We ran GFN1-xTB (tight binding) on GeSi₄ [R3m] (uniaxial strain ∥ [112̄0]: -1.5%) (remark: doubtful: the gap is so narrow that the bands may be crossed or inverted) and found that its calculated energy gap is 0.13 eV. Measurements on Si0.8Ge0.2 (alloy, amorphous) find an optical gap of 1.62 eV (film, hydrogenated (a-Si1-xGex:H), glow discharge). We ran SCAN on YLuAl₂O₆ [P3̄m1] (uniaxial strain ∥ [0001]: +3.6%, transverse dimensions constant) and found that its calculated energy gap is 4.04 eV. We ran HSE06 on Mn₂ZrTiO₆ [R3] and found that its calculated energy gap is 3.61 eV. We ran HSE06@PBE on Ruddlesden-Popper Ba₂PbO₄ and found that its calculated energy gap is 2.21 eV. When it is measured, the optical gap is 1.45 eV (from a Tauc plot, at an unstated temperature, by diffuse reflectance, on a powder).